compound  space group  system  theory  calculated smallest direct gap [eV]  expt.
β-Li3Sb  -  -1.2% biaxial strain in the (111) plane  B3LYP  3.602  Li3Sb (Fm-3m): smallest direct gap = 3.1 eV (film, optical)
Li2GaAlO4  C2/m  -1.5% biaxial strain in the (010) plane  HSE06@PBE  6.928  -